{"formula": "ZnCr2O4", "sg": "Fd-3m", "xc": "PBE0", "remark": "in its own antiferromagnetic order", "magnetic moment [μB/atom]": 0.00}
{"formula": "zinc-blende CdSe", "sg": "F-43m, cubic", "xc": "LAK", "formation energy [eV/atom]": -0.84, "experiment": "CdSe (P63mc): formation enthalpy -144.8 kJ/mol"}
{"formula": "rhombohedral Tl2S", "sg": "R3, rhombohedral", "case": "geometry optimized at the r²SCAN+rVV10 level", "xc": "HSE06", "calculated band gap [eV]": 1.35, "experiment": "band gap 1.12 eV (anti-CdI2-type superstructure, optical absorption)"}
{"formula": "NaBrO3", "sg": "P213", "xc": "r²SCAN", "isotropic shear modulus [GPa]": 19.3, "isotropic Young's modulus [GPa]": 48.5, "elastic constant C11 [GPa]": 63.9, "elastic constant C12 [GPa]": 18.2, "elastic constant C13 [GPa]": 18.2, "elastic constant C33 [GPa]": 63.9, "experiment": "shear modulus 16.68 GPa (cubic, single crystal, 298 K, Hill average of single-crystal constants, adiabatic, ultrasonic pulse), C11 55.7 GPa (single crystal, 298 K, ultrasonic), C12 19.1 GPa (cubic, single crystal, 298 K)"}